Computed values

Crystal & Space group & Case & observed & Theory & Remark & Result \\
\hline
LaCo₃B₄O₁₂ & No. 155 & - & - & HSEsol & - & calculated E_g 3.8 eV \\
FeSi-type cobalt monosilicide & - & - & bulk modulus = 207 GPa & SevenNet-0 (machine-learned potential) & - & incompressibility 209 GPa \\
TaSi₂C₃ & No. 156 & - & - & PBE & - & electronic density of states near the Fermi level (within about 0.4 eV) 0.262 states/eV per atom \\
In₅AlP₂As₄ & No. 6 & - & - & PET-MAD-S 1.6 (machine-learned potential) & without LO-TO splitting & highest Γ-point phonon frequency 360 cm⁻¹ \\
ScCu₂InO₄ & No. 12 & -0.75% uniaxial deformation along [001] & - & GLLB-SC & - & calculated lowest direct bandgap 2.834 eV \\
δ3-molybdenum mononitride & - & +2.4% equibiaxial strain in (0001) & unstrained MoN (P63mc): volume = 10.01 Å³/atom (diffraction) & PET-MAD-S 1.6 (machine-learned potential) & - & volume per atom 10 Å^3/atom \\
CaCdZn & No. 46 & +3% biaxial strain in (001), no Poisson relaxation & - & PBE & - & mean nearest-neighbour distance 2.940 angstrom; smallest first-neighbour distance of cadmium 2.830 angstrom; d_max from Cd to its first coordination shell 3.562 angstrom \\
HfZr2Cr & Pmmm & - & - & PBEsol & - & d_max from Cr to its first coordination shell 3.414 angstrom \\
CSi7 & R3 & - & - & GFN1-xTB (tight binding) & - & volume per atom 17 Å^3/atom \\
Bi₄Sn & No. 139 & - & - & PET-OMAD-S (machine-learned potential) & - & incompressibility 57 GPa \\
Sc₅AlN₆ & No. 12 & +1.5% uniaxial deformation along [100] & - & PET-OMAD-S+D3(BJ) (machine-learned potential) & - & strain energy 2.899 meV per atom; uniaxial tensile stress (negative in compression) 5.956 GPa \\
PbGeO₂ & No. 99 & - & - & LDA & - & electron effective mass 0.29 m_0 \\
ZrSi₃O₈ & No. 5 & - & - & PBE & - & volume per atom 17 Å^3/atom \\
Rb₂KNi₂O₄ & No. 63 & - & - & r²SCAN & - & total magnetic moment per atom 0.0 μB/atom \\
VSi & No. 65 & at the lattice parameters of TiSi & - & AM05 & without LO-TO splitting & highest Γ-point phonon frequency 344 cm⁻¹ \\
RuCoPdSi₆ & No. 156 & - & - & r²SCAN & doubtful: it includes the strain energy of another functional's geometry & ΔE_f -0.3 eV/atom \\
cadmium tellurate & No. 216 & under 1.5 GPa pressure & - & LDA & - & volume per atom 30 Å^3/atom \\
TaRuS₄ & No. 14 & under 15 GPa pressure & - & PBE & - & electronic density of states near the Fermi level (within about 0.4 eV) 0.441 states/eV per atom \\
RbK5Cl6 & C2/m & +1.5% biaxial strain in the (100) plane & - & PBE+D3 & - & electron effective mass 0.46 m_0 \\
cubic aluminium fluoride & - & uniaxial strain ∥ [001]: +3%, transverse dimensions constant & unstrained AlF3 (R-3c): band gap = 11.0 eV (approximate value) & PBEsol & - & calculated lowest direct bandgap 7.952 eV \\
GeF4 & - & sheet & - & LDA & - & E_vac − E_VBM 11.0 eV \\
AlAg & No. 12 & +1% equibiaxial strain in (100) & - & PBEsol & - & electronic density of states near the Fermi level (within about 0.2 eV) 0.371 states/eV per atom; average electron speed at the Fermi level 9.393 10⁵ m/s \\
ordered InSe₀.₂₅S₀.₇₅ & No. 156 & - & - & optB88-vdW & - & calculated lowest direct bandgap 0.554 eV \\
Nb₄SiTe₄ & - & sheet & - & PBEsol & - & conduction band minimum below the vacuum level 4.7 eV \\